Computed values

Q: What does PET-OMAD-S (machine-learned potential) give for HfN₃Zr₂ in P3̄m1?
A: The c44 is 186.8 GPa, the Hill-averaged Poisson ratio is 0.262, the longitudinal acoustic velocity (polycrystalline average) is 6.773 km s⁻¹, the transverse acoustic velocity v_T in polycrystalline form is 3.845 km s⁻¹ and the θ_D from elastic constants is 561.5 K.

Q: What does GGA-PBE give for the (111) Al₂Pd surface in Fm3̄m (6.9 Å thin film)?
A: The surface energy per unit area is 1.1 J/m^2.

Task: estimate the PBE+D3(BJ) result for a sheet of BiSbSe2Te in C2/m (1 layer).
Answer: computed band gap 0.9 eV
As measured, bulk BiSbSe2Te (alloy, R-3m) has a band gap of 0.16 eV (300 K, onset of infrared transmittance).

Task: estimate the GGA-PBEsol result for NNbTa in P31m.
Answer: density of states N(E) averaged over approximately E_F ± 0.4 eV 0.396 states/eV per atom

Task: estimate the WC result for Se replacing Br in Br₄CsK₃ in Im3̄m (25% Se-doped).
Answer: net spin magnetic moment per cell 1 μB and max. atomic spin moment m_s 0.902 μB

Task: estimate the GGA-PBE result for Mn substituting for Ti in HfTiC2 in Pmmn (1 in 8) (remark: doubtful: a missing or small moment may come from starting with too little spin, or none).
Answer: density of states N(E) averaged over approximately E_F ± 0.4 eV 0.324 states/eV per atom

Task: estimate the revPBE result for the (112̄0) Pb₂SSe surface in R3̄m (4.2 Å thin film) (remark: doubtful: it includes the strain energy of another functional's geometry).
Answer: surface energy per unit area 0.1 J/m^2

Q: What does r²SCAN give for an atomically thin sheet of Se₂Ta in C2/m (2L)?
A: The computed band gap is 0.0 eV.
Experiment gives bulk Se2Ta (2H, P63/mmc) a band gap of 0 eV (a metal, no gap).

Task: estimate the r²SCAN result for the (100) LaScTe surface in P4/nmm (4.4 Å thin film).
Answer: surface energy per unit area 0.9 J/m^2

Task: estimate the HSE result for a (112̄0) surface slab of As₂MgSi (ca. 10 Å thick, in the ordered crystal's own setting, outermost As sites occupied by Sb).
Answer: VBM depth below vacuum 5.0 eV

Q: What does GGA-PBEsol give for B20 AlPt in P2₁3?
A: The volume per atom is 14 A^3/atom.

Q: What does DFT-LDA give for the (001) O₃PbS surface in Pnma (10.2 Å thin film)?
A: The VBM depth below vacuum is 6.2 eV.

Q: What does r²SCAN give for a neutral Bi-on-Sb antisite in La4BiSb3 in Pm-3m (32-atom cell, from the pure elements)?
A: The energy of formation is 0.4 eV.

Q: What does PBE+D3(BJ) give for Zn replacing In in Ga₃InS₂Se₂ in P3m1 (site fraction 1/4) (remark: doubtful: the moment doesn't fit the electron count, so bands are partly filled on this k-mesh)?
A: The net spin magnetic moment per cell is 0.555 μB and the max. atomic spin moment m_s is 0.025 μB.

Task: estimate the SevenNet-l3i5+D3(BJ) (machine-learned potential) result for Sb replacing Ge (site 1 of 2) in Ge₂HfO₈Zr in I4̄m2 (site fraction 1/6).
Answer: substitution energy E_sub 2.6 eV

Task: estimate the GGA-PBEsol result for the (11-20) surface of CuPt-ordered InAlP2 in R3m (6.1 Å film).
Answer: VBM depth below vacuum 5.5 eV

Task: estimate the DFT-LDA result for MoNbSe₄ in P6̄m2.
Answer: density of states N(E) averaged over approximately E_F ± 0.4 eV 0.417 states/eV per atom

Task: estimate the rSCAN result for a neutral O monovacancy in scheelite-type LuO₄V (24-atom cell, chemical potentials of the pure elements) (remark: doubtful: it includes the strain energy of another functional's geometry).
Answer: energy of formation 5.2 eV

Task: estimate the PW91 result for the (100) CaCoNiP₂ surface in I4̄m2 (7.7 Å thin film).
Answer: work function 3.9 eV

Q: What does PBEsol+D3(BJ) give for P replacing Ge in zincblende CGe (site fraction 1/16) (remark: doubtful: it includes the strain energy of another functional's geometry)?
A: The substitution energy E_sub is 0.6 eV.

Task: estimate the GFN1-xTB (tight binding) result for GeSi in R3m.
Answer: computed largest spacing between adjacent energy levels near the Fermi level 0.259 eV and computed gap between the highest occupied and lowest unoccupied levels 0.259 eV
In experiments on Si0.5Ge0.5 (alloy, amorphous), the optical gap is 1.43 eV (film, hydrogenated a-Si,Ge:H, about 50 at.% Ge, magnetron sputtered, Tauc plot).

Task: estimate the GGA-PBEsol result for PbGe in P3m1.
Answer: volume per atom 26 A^3/atom

Q: What does HSE give for an atomically thin sheet of In₄SSeTe₂ in Cm (2L) (remark: doubtful)?
A: The electron affinity (EA) is 4.0 eV.

Task: estimate the r²SCAN+D3(BJ) result for an atomically thin sheet of S₃W in P4/ncc (2L).
Answer: electron affinity (EA) 4.7 eV